Task: estimate the SevenNet-l3i5 (machine-learned potential) result for As2P2Zn4Zr [P4/mmm, no. 123] ((001) plane strained biaxially by +2%, remaining dimensions unchanged).
Answer: energy relative to the unstrained cell 8.276 meV/atom and mean in-plane stress, positive in tension 3.167 GPa

Q: What does PET-OMat-S (machine-learned potential) give for BaSrZrSnO6 [F-43m] (+3% uniaxial strain along [001], other dimensions held)?
A: The energy relative to the unstrained cell is 10.05 meV/atom and the uniaxial stress, positive in tension is 6.992 GPa.

Task: estimate the PBE result for MoSiC2 [P3m1] (+0.8% biaxial strain in the (0001) plane).
Answer: lattice constant a 3.143 Å, lattice constant c 5.549 Å, density 5.178 g/cm³, mean distance to the nearest neighbour 1.945 Å, shortest distance from C to its first shell of neighbours 1.901 Å and longest distance from C to its first shell of neighbours 2.116 Å

Q: What does PBEsol give for O6TiZr2 [P-3m1, no. 164]?
A: The theoretical smallest direct gap is 2.075 eV.

Task: estimate the LDA result for W2SnMoSe4Te4 [Cm] (+2% biaxial strain in the (100) plane).
Answer: density of states within about 0.4 eV of the Fermi level 0.260 states/eV per atom

Q: What does PBE give for Cs2GeI6Sn [P4/m, no. 83] (-1% axial strain in the [001] direction)?
A: The lattice constant a is 8.621 Å, the lattice constant c is 6.184 Å, the density is 4.403 g/cm³, the mean distance to the nearest neighbour is 3.237 Å, the shortest distance from Ge to its first shell of neighbours is 3.003 Å and the longest distance from Ge to its first shell of neighbours is 3.092 Å.

Q: What does PBE give for MoNTi [C2, no. 5]?
A: The density is 7.176 g/cm³, the mean distance to the nearest neighbour is 2.047 Å, the lattice constant a is 5.979 Å, the lattice constant b is 8.151 Å, the lattice constant c is 5.997 Å and the β of the conventional cell is 90.82 °.

Q: What does PBE give for Se2SnTaTe2 [Cm, no. 8] (remark: doubtful: it includes the strain energy of another functional's geometry)?
A: The energy of formation is -0.28 eV per atom.

Task: estimate the PBEsol result for CdSeTeZn [P3m1, no. 156] (remark: without LO-TO splitting).
Answer: top optical phonon 206 cm⁻¹

Task: estimate the PBE result for HgMg3S2Se2 [P3m1, no. 156].
Answer: mean electron mass 0.17 electron masses

Task: estimate the HSE06@PBE result for AlGa5P6 [P3m1, no. 156] (fixed Ga5AlAs6 cell).
Answer: theoretical smallest direct gap 1.414 eV

Task: estimate the PET-OMat-S+D3(BJ) (machine-learned potential) result for ordered W0.25Mo0.75S2 [P-6m2, no. 187] ((0001) in-plane biaxial strain of +1%).
Answer: energy relative to the unstrained cell 2.826 meV/atom and mean in-plane stress, positive in tension 2.562 GPa

Q: What does PBEsol give for CsRbPtI6 [F-43m] (-1.6% biaxial strain in the (111) plane)?
A: The volume is 38.3 Å³ per atom.

Experiment gives HfSiO4 (I41/amd) a volume of 10.73 Å³/atom (diffraction).
Task: estimate the SCAN result for HfSiO4 [F-43m].
Answer: volume 22.6 Å³ per atom

Q: What does PBE+U give for Cu16Gd6Mg7 [Fm-3m, no. 225]?
A: The lattice constant a is 12.80 Å.

Task: estimate the PBEsol result for FeNi6Pt [Fm-3m, no. 225] (remark: doubtful: it includes the strain energy of another functional's geometry).
Answer: energy of formation -0.04 eV per atom

Q: What does LDA give for C15 HfW2 (remark: without LO-TO splitting)?
A: The top optical phonon is 283 cm⁻¹.

Q: What does HSE06@PBE give for Ge2O8SiSn [P-1, no. 2] ((001) in-plane biaxial strain of +2%)?
A: The theoretical band gap is 3.42 eV.

Q: What does PBE give for Li2SrTaNbO7 [Cmmm]?
A: The theoretical smallest direct gap is 1.738 eV.

Measurements on unstrained La2Ti2O7 (monoclinic layered perovskite, P21) find a density of 5.78 g/cm³ (theoretical density from unit cell).
Task: estimate the PBE result for orthorhombic lanthanum dititanate [Cmc2_1, no. 36] ((001) in-plane biaxial strain of -0.75%).
Answer: lattice constant a 3.873 Å, lattice constant b 25.64 Å, lattice constant c 5.733 Å, density 5.663 g/cm³, mean distance to the nearest neighbour 1.975 Å and shortest distance from La to its first shell of neighbours 2.400 Å

Q: What does PBEsol give for Cl6PbSnZn [P312, no. 149] (remark: doubtful)?
A: The hole mass (harmonic mean over directions) is 0.628 m_e.

Task: estimate the r2SCAN result for CdHg2Te4Zn [Pmm2, no. 25] (-2.4% axial strain in the [001] direction).
Answer: energy relative to the unstrained cell 1.611 meV/atom and uniaxial stress, positive in tension -0.606 GPa

Task: estimate the r2SCAN result for As5In6P [Cm, no. 8] (remark: doubtful: the gap is so narrow that the bands may be inverted).
Answer: mean electron mass 0.02 electron masses

Q: What does PET-OMAD-S (machine-learned potential) give for CuOPtSe [R3m, no. 160] ((10-10) in-plane biaxial strain of -1.5%)?
A: The volume is 13.9 Å³ per atom.

Task: estimate the PBEsol result for lithium bismuthate [R-3c, no. 167] (at 2.5 gigapascals) (remark: doubtful).
Answer: hole mass (harmonic mean over directions) 2.490 m_e

Task: estimate the PBEsol result for Al2GaN3 [C222, no. 21] ((100) in-plane biaxial strain of +3%) (remark: doubtful).
Answer: mean electron mass 0.25 electron masses

Task: estimate the PBE+D3 result for Al4MgO8Zn [Cm, no. 8] ((001) in-plane biaxial strain of -1.5%).
Answer: mean electron mass 0.37 electron masses

Q: What does PBE give for rutile molybdenum(IV) oxide?
A: The density of states within about 0.2 eV of the Fermi level is 0.350 states/eV per atom.

Task: estimate the PBE+D3(BJ) result for B3Ga2N4P [R3m, no. 160].
Answer: lattice constant a 2.689 Å, lattice constant c 43.77 Å, density 4.706 g/cm³ and mean distance to the nearest neighbour 1.706 Å

Task: estimate the LDA result for Hf5O2P5 [C2/m, no. 12].
Answer: theoretical band gap 0.00 eV

Q: What does PBE0@PBE give for antifluorite dipotassium hexachloroplatinate [Fm-3m, no. 225]?
A: The theoretical smallest direct gap is 3.877 eV.

Q: What does LDA give for AlCuN2Rb [P-4m2, no. 115] ((001) in-plane biaxial strain of +0.5%)?
A: The density of states within about 0.2 eV of the Fermi level is 0.357 states/eV per atom, the spin polarisation near the Fermi level is 33.67 % and the largest spin moment on one atom is 0.319 μB.